[r2SCAN+rVV10] PdSeS (P2₁/c, #14): E_form = -0.31 eV/atom
[r2SCAN+rVV10] Mn₅Fe₂S₈ (Amm2, #38): E_form = -0.89 eV/atom
[r2SCAN+U] FeUO4 (I41/amd): E_form = -2.76 eV/atom; vs expt.: FeUO4 (Pbcn): formation enthalpy -1600 kJ/mol, or -2.763 eV/atom (powder, oxide melt solution calorimetry)
[r2SCAN+rVV10] Ca₄Ni₃C₁₈ (P3̄m1, #164): E_form = -0.06 eV/atom
[r2SCAN] Ir₃TeBr₇ (P3m1, #156): E_form = -0.38 eV/atom
[r2SCAN] trirutile-type nickel antimonate: E_form = -1.52 eV/atom
[r2SCAN+rVV10] Th₃U₂Pd₂Pt₁₃ (C2/m, #12): E_form = -1.00 eV/atom
[HSE06] magnesium fluoride (I4/mmm, #139): E_form = -3.58 eV/atom; vs expt.: MgF2 (P42/mnm): formation enthalpy -1113 kJ/mol (298 K)
[r2SCAN+rVV10] CsK₂Ag₃P₂ (R3̄m, #166): E_form = -0.42 eV/atom
[r2SCAN] Li₂LuBO₄ (I4̄2m, #121): E_form = -2.81 eV/atom
[r2SCAN] MoSi (P4/nmm): E_form = -0.37 eV/atom
[HSE06] rutile chromium dioxide (P4₂/mnm, #136): E_form = -1.88 eV/atom; vs expt.: formation enthalpy -599 kJ/mol (298 K, thermochemical tables)